{"formula": "cobalt iron silicide Co2FeSi", "sg": "Fm-3m", "xc": "WC", "net moment [μB per atom]": 1.31, "experimental value": "saturation moment per atom = 1.48 μB (full Heusler)"}
{"formula": "TaNb2SiC4", "sg": "P3m1", "xc": "HSE06 hybrid DFT", "energy of formation [eV per atom]": 0.02}
{"formula": "tiemannite (mercury selenide)", "xc": "DFT (PBEsol)", "volume [Å³ per atom]": 29.0, "experimental value": "volume = 28.07 Å³/atom (diffraction)"}
{"formula": "In3AsSb2", "sg": "P3m1", "xc": "PET-OMAD-S (machine-learned potential)", "bulk modulus [GPa]": 45}